* (100)-oriented orthorhombic Ga3PBi2 surface in Imm2, film 8.5 angstroms in thickness: PBEsol E_vac − E_VBM 4.42 eV
* monoclinic Ag2Cu3Al5 in C2/m: PET-OMat-S (machine-learned potential) V/N 15.5 Å^3/atom
* monoclinic Hf2Ti3MoN6 in Cm: r²SCAN E_f -1.65 eV per atom
* wurtzite copper hydride: PBEsol a-axis length 2.828 angstrom, c lattice constant 4.500 angstrom, ρ 6.878 g/cm^3, mean NN distance 1.717 angstrom, minimum atomic pair distance r_min 1.717 angstrom [experiment: a = 2.89, c = 4.61 Å (wurtzite, X-ray and neutron diffraction), density 6.38 g/cm³ (298 K)]
* Sb2S3 in R-3m, neutral S vacancy (3-fold site), under -0.5% of biaxial strain in the (0001) plane, 35-atom cell, Sb-rich: PBEsol+D3(BJ) (remark: doubtful: it includes the strain energy of another functional's geometry) defect formation enthalpy ΔHf 1.05 eV
* trigonal WSSe in P3m1, 2D slab, N = 2 layers: HSE03 calculated bandgap 1.58 eV [experiment: WSSe (P3m1): optical gap 1.89 eV (film, 1 layer, 4 K, reflectance contrast and photoluminescence)]
* tetragonal cesium tetrachloropalladate(II) in P4/mmm, neutral Cl vacancy, supercell of 28 atoms: PBE0@PBE calculated E_gap (HOMO-LUMO) 2.749 eV, total spin magnetic moment of the cell 1 Bohr magnetons, largest on-site spin moment 0.602 Bohr magnetons
* (110)-oriented zinc-blende aluminum phosphide surface in F-43m, film 9.7 angstroms in thickness: r²SCAN (remark: doubtful: it includes the strain energy of another functional's geometry) surface formation energy 1.04 J m-2
* γ-CuI in F-43m, (110) surface, 8.4 Å film: PBEsol E_vac − E_VBM 4.67 eV [experiment: CuI (F-43m): ionisation energy 6 eV (photoemission threshold)]
* AuGa, (001) thin film, approximately 13 Å thick: LDA vacuum work function 4.44 eV
* MoO3-II in P21/m, sheet, 2 layers: rev-vdW-DF2 E_vac − E_VBM 8.68 eV [experiment: MoO3 (Pnma): ionisation energy 9.5 eV]
* gallium phosphide: PBE+D4 V/N 20.2 Å^3/atom [experiment: volume 20.24 Å³/atom (diffraction)]
* (001)-oriented tetragonal gold surface in I4/mmm, film 7.2 angstroms in thickness: PBEsol z_max − z_min of the slab's atomic positions 5.632 angstrom
* B2 MgTl: LDA density of states within about 0.4 eV of the Fermi energy 0.389 states/eV per atom
* (100)-oriented orthorhombic ordered Hf0.25Zr0.75N surface in Imm2, film 6.3 angstroms in thickness: PBEsol surface formation energy 2.75 J m-2
* monoclinic SnPtS2Se2 in Pm: rev-vdW-DF2 E_f -0.44 eV per atom
* Ag3PS4 in Pmn21, (100) surface, 3.8 Å film: PBEsol surface formation energy 0.44 J m-2
* gallium nitride, Al on the Ga site, 1-in-24 replacement: MACE-MPA-0 (machine-learned potential) ΔE_sub -1.86 eV
* hexagonal BaAgAs in P63/mmc, Si on the As site, 1-in-8 replacement: PBE (remark: doubtful) total spin magnetic moment of the cell 0.376 Bohr magnetons, largest on-site spin moment 0.033 Bohr magnetons
* (11-20)-oriented rhombohedral PbCdSTe surface in R3m, film 4.3 angstroms in thickness: PBEsol electron affinity 3.21 eV
* (100)-oriented orthorhombic In3PAsSb surface in Imm2, film 4.4 angstroms in thickness: PBEsol electron affinity 3.73 eV
* (010)-oriented orthorhombic ordered Zr0.5Ti0.5Si2 surface in Amm2, film 5.4 angstroms in thickness: PBEsol mean NN distance 2.506 angstrom, z_max − z_min of the slab's atomic positions 3.872 angstrom, minimum atomic pair distance r_min 2.381 angstrom
* orthorhombic ordered TiSi0.5Ge0.5 in Pmmm, Sb on the Ge site, 25% Sb-doped: LDA density of states within about 0.4 eV of the Fermi energy 0.670 states/eV per atom
* (100)-oriented tetragonal SnCO4 surface in I-4, film 7.3 angstroms in thickness: PBE mean NN distance 1.502 angstrom, z_max − z_min of the slab's atomic positions 5.452 angstrom, minimum atomic pair distance r_min 1.341 angstrom
* rhombohedral CrVO3 in R3c: r²SCAN density of states within about 0.4 eV of the Fermi energy 0.258 states/eV per atom, electron spin polarization in an energy window around EF -100 %, largest on-site spin moment 2.312 Bohr magnetons
* rhombohedral ordered In0.5Ga0.5S0.5Se0.5 in R3m, 2D slab, 1 monolayer: PBE+D3 E_vac − E_VBM 5.80 eV
* (10-10)-oriented trigonal ordered Ge0.75Sn0.25 surface in P-3m1, 3.6 Å film with H-terminated surfaces: PBEsol E_vac − E_VBM 4.73 eV
* GaS in R-3m, sheet, 1 layer: PBE+D3(BJ) E_vac − E_VBM 6.23 eV [experiment: GaS (P63/mmc): ionisation energy 6.5 eV (ultraviolet photoemission in ultrahigh vacuum)]
* Hf4CN3 in Cmmm, B substituting for N (site 1 of 2), 8.33% B: r²SCAN density of states within about 0.4 eV of the Fermi energy 0.225 states/eV per atom
* (010)-oriented orthorhombic tantalum pentoxide surface in Pmmn, film 13.0 angstroms in thickness: PBEsol electron affinity 4.73 eV [experiment: Ta2O5 (phase not stated): electron affinity 3.3 eV]
* (10-10)-oriented trigonal Pb3SeTe2 surface in P-3m1, film 15.5 angstroms in thickness: PBEsol electron affinity 4.04 eV
* cubic iridium monosilicide in P213, Pd on the Ir site, 1-in-16 replacement: PBE (remark: doubtful: it includes the strain energy of another functional's geometry) ΔE_sub 0.07 eV